Calculated properties

With DFT-PBEsol, we obtain for cubic ordered GaSb0.25As0.75 in P-43m, cubic an empirical-model Hv of 5.506 GPa, a v_L (polycrystal) of 4.597 km s⁻¹, a v_t (polycrystal) of 2.617 km s⁻¹ and a Debye temperature from elastic wave velocities of 298.7 K. With DFT-r2SCAN, we obtain for an isolated sheet of CrCl3 a calculated minimum direct band gap of 2.653 eV. With DFT-PBEsol, we obtain for wurtzite MnN (+1% biaxial strain in the (0001) plane) a mean atomic volume of 10 Å³ per atom. Calculations on trigonal ordered Ge0.625Si0.375 in P3m1, trigonal (-1.2% biaxial strain in the (0001) plane) with GFN1-xTB (tight binding) yield a mean atomic volume of 23 Å³ per atom. Calculations on La2RuAlO6 in P4/mmm (at 8 GPa) with MACE-MPA-0 (machine-learned potential) yield a mean atomic volume of 11 Å³ per atom. With PBE+U, we obtain for rutile MnF2 in P4_2/mnm, tetragonal a largest local spin magnetic moment μ_spin of 4.551 μB. When it is measured, the ordered moment is 5.12 μB (for Mn, neutron powder diffraction). With DFT-PBEsol, we obtain for rhombohedral ordered In0.6Ga0.4P in R3m, rhombohedral (remark: without LO-TO splitting) a highest Γ-point phonon frequency of 364 cm⁻¹. Calculations on Al2TaNbO8 in Cm with DFT-PBEsol yield a lattice constant a of 15.97 Å, a unit cell dimension b of 3.612 Å, a cell length c of 4.945 Å, a crystallographic density D_x of 5.306 g cm⁻³, a nearest-neighbor distance averaged over all atoms of 1.837 Å and a β angle of the conventional unit cell of 90.03 °. Calculations on cubic La3Pb in Pm-3m, cubic with DFT-r2SCAN yield a density of electronic states g(E) within roughly 0.2 eV on either side of the Fermi level of 1.416 states/eV per atom, a modulus of rigidity (Hill average) of 20.97 GPa, an E_Hill of 54.00 GPa, an elastic constant C11 of 62.93 GPa, an elastic constant C12 of 32.14 GPa and an elastic constant C44 of 25.79 GPa. With PET-OMAD-S (machine-learned potential), we obtain for δ2-MoN (-1.5% uniaxial strain along [0001]) a strain energy E_s of 3.705 meV per atom and a uniaxial stress (tension positive) of -8.222 GPa. Calculations on trigonal BeZnSeTe in P3m1, trigonal (+1.5% biaxial strain in the (0001) plane) with HSE06@PBE yield a calculated energy gap of 2.1 eV. With DFT-r2SCAN, we obtain for tetragonal Pb2ZrTiO6 in P4mm, tetragonal a v_t (polycrystal) of 2.437 km s⁻¹ and a Debye temperature from elastic wave velocities of 338.5 K.